Computed values

crystal	space group	functional	average volume per atom [Å3/atom]	expt.
GaCr3Se6	P3m1	DFT-r2SCAN	22	-
ZnAs2	I4122	DFT-r2SCAN	21	ZnAs2 (P21/c): volume = 23.29 Å³/atom (diffraction)
Tl2AgBrCl3	Amm2	r²SCAN+rVV10	31	-
Ca2Cu3InGe4	P-4m2	DFT-r2SCAN	19	-
SrAgBiTe3	P21/m	r²SCAN+rVV10	32	-
Li8CdTl3	Cm	DFT-r2SCAN	19	-
Co3CrO8	Cc	r²SCAN+U	10	-
TlNiMo2O8	P-3m1	r²SCAN+U	15	-